Computed values

PBE gives tantalum niobium nitride (TaNbN<sub>2</sub>) (space group P-6) (-0.8% biaxial strain in the (0001) plane) an a-axis lattice constant of 5.194 Å, a length of lattice vector c of 5.854 Å, a density ρ of 10.99 g/cm^3, a mean nearest-neighbor separation of 2.086 Å, a shortest Ta–X distance (X in the first shell) of 2.158 Å and a longest center-to-vertex distance in the Ta coordination polyhedron of 2.167 Å.
r2SCAN predicts that Al<sub>3</sub>PAsSb (space group P3m1) has a harmonic mean of the directional hole effective masses of 0.266 mₑ.
rev-vdW-DF2 predicts that B<sub>6</sub>N<sub>5</sub>Sb (space group P-62m) has a theoretical bandgap energy of 0.00 eV.
PBE+U predicts that rutile MgF<sub>2</sub> (space group P4<sub>2</sub>/mnm) has a harmonic mean of the directional hole effective masses of 3.076 mₑ.
non-SCC DFTB+LJ (tight binding) predicts that h-BN (+1.2% biaxial strain in the (0001) plane) has a theoretical lowest direct bandgap of 3.428 eV. Experimentally, BN (hexagonal layered, P63/mmc) has a smallest direct gap of 6.36 eV (film, 300 K, photocurrent excitation spectroscopy).
PBEsol gives CoAg (space group P-6m2) a DOS near E<sub>F</sub> (about ±0.2 eV) of 1.144 states/eV per atom, an average v<sub>F</sub> of 3.054 10⁵ m/s, a spin polarization near the Fermi level of -73.28 % and a largest local magnetic moment (spin contribution) of 1.809 μB.
PBE predicts that cadmium sulfide (CdS) (space group P6<sub>3</sub>mc) (at 1.5 GPa) has an a-axis lattice constant of 4.155 Å, a length of lattice vector c of 33.90 Å, a density ρ of 4.732 g/cm^3, a mean nearest-neighbor separation of 2.544 Å, a shortest S–X distance (X in the first shell) of 2.543 Å and a longest center-to-vertex distance in the S coordination polyhedron of 2.545 Å. Experimentally, CdS (hexagonal, P63mc) at ambient pressure has a density of 4819 kg/m³ (single crystal, 298 K).
PBE+U predicts that europium neodymium cobalt germanide (EuNd<sub>3</sub>Co<sub>3</sub>Ge<sub>8</sub>) (space group Pmm2) has an a-axis lattice constant of 4.213 Å, a lattice parameter b of 4.291 Å and a length of lattice vector c of 16.46 Å.
PBE+D3(BJ) predicts that GaIn<sub>5</sub>Te<sub>2</sub>Se<sub>4</sub> (space group P3m1) (+3.6% biaxial strain in the (0001) plane) has an a-axis lattice constant of 4.241 Å, a length of lattice vector c of 24.27 Å, a density ρ of 5.336 g/cm^3, a mean nearest-neighbor separation of 2.727 Å, a shortest Ga–X distance (X in the first shell) of 2.629 Å and a longest center-to-vertex distance in the Ga coordination polyhedron of 2.648 Å.
optB88-vdW predicts that platinum zinc antimonide (Pt<sub>3</sub>Zn<sub>3</sub>Sb<sub>2</sub>) (space group Pmm2) (remark: doubtful: it relaxed to a cell whose proportions differ from the given one's by over 8%) has an average volume per atom of 18.8 Å³/atom.
LDA gives copper tin oxide (CuSn<sub>5</sub>O<sub>6</sub>) (space group P4mm) (-1.2% biaxial strain in the (001) plane) a DOS near E<sub>F</sub> (about ±0.4 eV) of 0.141 states/eV per atom, an energy relative to the unstrained structure of 2.932 meV atom⁻¹ and a mean in-plane stress σ<sub>∥</sub> (positive = tensile) of -2.577 GPa.
PET-OMat-S (machine-learned potential) gives strontium cobalt iron oxide (Sr<sub>3</sub>CoFe<sub>2</sub>O<sub>6</sub>) (space group P4/mmm) an elastic stiffness constant C<sub>44</sub> of 36.16 GPa, a Poisson's ratio (Voigt–Reuss–Hill average) of 0.259, a longitudinal sound velocity v<sub>l</sub> (polycrystalline) of 5.618 km/s, a transverse acoustic velocity v<sub>T</sub> in polycrystalline form of 3.205 km/s and a Debye temperature Θ<sub>D</sub> from the average sound velocity of 437.8 K.
BLYP gives Zr2Ti3N5 (space group R-3m) (at 6 GPa) a DOS near E<sub>F</sub> (about ±0.2 eV) of 0.390 states/eV per atom.
WC predicts that LuScSi2O7 (space group C2) (+5.4% shear strain between [010] and [001]) has a CBM effective mass of 2.12 mₑ.
HSE06 gives Pb<sub>3</sub>S<sub>2</sub>Se (space group P-3m1) (-3% biaxial strain in the (0001) plane) (remark: doubtful: the gap is so narrow that the bands may be crossed or inverted) a theoretical lowest direct bandgap of 0.546 eV.
PBE predicts that tsumoite (BiTe) (+3% shear strain between [0001] and [1-100]) has a theoretical bandgap energy of 0.00 eV.
LDA predicts that gallium aluminum antimonide (Ga<sub>3</sub>AlSb<sub>4</sub>) (space group Amm2) has a density ρ of 5.352 g/cm^3 and a mean nearest-neighbor separation of 2.627 Å.
PBE gives palladium silicide (Pd<sub>2</sub>Si) (space group P6<sub>3</sub>/mmc) an average volume per atom of 14.4 Å³/atom. In experiments on Pd2Si (P-62m), the volume is 13.94 Å³/atom (diffraction).
PBE0@PBE gives aluminum gallium nitride (AlGa<sub>3</sub>N<sub>4</sub>) (space group Cm) (+3% shear strain between [001] and [010]) a theoretical bandgap energy of 4.50 eV. Experimentally, AlGa3N4 (alloy, P63mc) has a band gap of 3.95 eV (film, 106 nm, 300 K, spectroscopic ellipsometry).
optB86b-vdW predicts that cobalt zirconium tin hydride (Co<sub>2</sub>ZrSnH<sub>6</sub>) (space group Amm2) (spins alternating (100) planes) has a net magnetization of 0.03 Bohr magnetons per atom.
PET-OMat-S (machine-learned potential) gives In<sub>2</sub>Ga<sub>2</sub>As<sub>3</sub>Bi (space group P3m1) a lowest Γ-point phonon frequency excluding acoustic modes (imaginary reported as negative) of 20.99 1/cm.
GW (G0W0@PBE) predicts that calcium aluminum titanium oxide (CaAl<sub>2</sub>TiO<sub>6</sub>) (space group R32) has a theoretical lowest direct bandgap of 3.761 eV.
revTPSS gives hafnium titanium nitride (Hf<sub>2</sub>TiN<sub>3</sub>) (space group P-3m1) (+1.5% biaxial strain in the (0001) plane) a DOS near E<sub>F</sub> (about ±0.2 eV) of 0.350 states/eV per atom.
GW (G0W0@PBEsol) predicts that magnesium oxide (MgO) (space group F-43m) has a theoretical lowest direct bandgap of 5.791 eV. Measurements on MgO (Fm-3m) find a band gap of 7.83 eV.